Computed values

Q: What does HSE06 give for HfZrSe3Te (space group P3m1) (under biaxial strain of -1% in the (0001) plane)?
A: The calculated band gap is 0.0 eV.

Task: estimate the HSE06+D3 result for CuC2N3 (space group Cmcm).
Answer: lattice constant a 3.575 Å, lattice constant b 6.214 Å, lattice constant c 15.64 Å, density 2.477 g/cm³, mean distance to the nearest neighbour 1.290 Å and shortest distance from Cu to its first shell of neighbours 1.809 Å
When it is measured, a = 3.563, b = 6.111, c = 15.259 Å (293 K, powder X-ray diffraction, on the paper's own axes).

Q: What does rVV10 give for 6H-CdI2 (space group P3m1) (remark: without LO-TO splitting)?
A: The top optical phonon is 141 cm-1.

Q: What does r2SCAN give for SrRhAl6 (space group P4/mmm)?
A: The energy of formation is -0.5 eV/atom.

Q: What does PET-OMAD-S (machine-learned potential) give for WVSi2 (space group P-6m2)?
A: The volume is 14 Å³/atom.

Q: What does PBEsol give for Cs2SrCdCl6 (space group Fm-3m) (-1.6% biaxial strain in the (110) plane)?
A: The lowest optical phonon at the zone centre (negative if imaginary) is -42.63 cm⁻¹, the mean electronic relative permittivity is 3.000 and the long-wavelength refractive index (mean over directions) is 1.732.

Task: estimate the rVV10 result for Sn2S2SeTe (space group P3m1) (-1% uniaxial strain along [1-100]).
Answer: density of states within about 0.2 eV of the Fermi level 0.275 states/eV per atom, energy relative to the unstrained cell 0.452 meV/atom and uniaxial stress, positive in tension -0.572 GPa

Q: What does r2SCAN+D4 give for B2PSb (space group P-4m2)?
A: The volume is 14 Å³/atom.

Task: estimate the r2SCAN+D3(BJ)-ATM+SOC result for Nb3AuN (space group Pm-3m).
Answer: calculated band gap 0.0 eV

Task: estimate the AM05 result for Al4SiC4 (space group P6_3mc) (+1% [1-100] uniaxial strain).
Answer: volume 11 Å³/atom
Experimentally, unstrained Al4SiC4 (P63mc) has a volume of 11.20 Å³/atom (298 K, diffraction).

Task: estimate the HSE06 result for NaInSiO4 (space group I-4).
Answer: calculated smallest direct gap 4.897 eV

Task: estimate the HSE06+BSE result for wurtz-stannite Cu2ZnSiS4 (5 GPa).
Answer: refractive index at 589 nm with excitons 2.736

Q: What does LDA give for Rb2AsF5 (space group I4mm)?
A: The lowest optical phonon at the zone centre (negative if imaginary) is 58.95 cm⁻¹, the mean electronic relative permittivity is 2.331, the long-wavelength refractive index (mean over directions) is 1.527 and the birefringence (extraordinary less ordinary index) is -0.049.

Q: What does BLYP give for Ta7Pt (space group I4/mmm) (-1.5% uniaxial strain along [100])?
A: The calculated band gap is 0.0 eV.

Q: What does PBEsol give for ScMnPb (space group P6_3/mmc)?
A: The energy of formation is -0.1 eV/atom.

Task: estimate the PBEsol result for Mg2Ga (space group P4/nmm).
Answer: lowest optical phonon at the zone centre (negative if imaginary) 83.72 cm⁻¹

Task: estimate the BEEF-vdW result for Mg4ZnAl (space group I422).
Answer: volume 21 Å³/atom

Q: What does SevenNet-0 (machine-learned potential) give for ScGeO (space group P4/nmm) (remark: doubtful: it relaxed to a cell whose proportions differ from the given one's by over 8%)?
A: The volume is 13 Å³/atom.

Task: estimate the PBEsol result for CaMgPd2Zn (space group I-4m2).
Answer: lowest optical phonon at the zone centre (negative if imaginary) 97.31 cm⁻¹, resistivity from phonons at 300 K (in the basal plane) 8.575 μΩ cm, resistivity from phonons at 300 K (along c) 7.492 μΩ cm, electron-phonon coupling constant λ 0.198 and electrons' mean free path at 300 K 18.46 nm

Q: What does HSE06 give for SnSiP2 (space group I-42d) (lattice parameters set to ZnSiP2 values)?
A: The calculated band gap is 0.0 eV.

Task: estimate the PET-MAD-S 1.6+D3(BJ) (machine-learned potential) result for wurtzite BeSe.
Answer: volume 17 Å³/atom

Task: estimate the PBEsol result for Y3FeSb (space group Pm-3m).
Answer: elastic Debye temperature 241.8 K

Task: estimate the TM result for beta-Si3N4 (+1.5% biaxial strain in (0001), no Poisson relaxation).
Answer: calculated band gap 4.4 eV
As measured, unstrained Si3N4 (amorphous) has a band gap of 5.0 eV (298 K).

Task: estimate the PET-OMAD-S (machine-learned potential) result for α-Ti (space group P63/mmc) (remark: without LO-TO splitting).
Answer: top optical phonon 228 cm-1